Calculated properties

formula	space group	case	theory	atomic volume [A^3/atom]	experiment
magnesium zinc oxide (MgZn₂O₃)	P3m1	+3% (10-10) biaxial strain	PET-OMat-S+D3(BJ) (machine-learned potential)	12	-
LiCuO	I4/mmm	-	DFT-PBE	12	volume 11.50 Å³/atom (diffraction)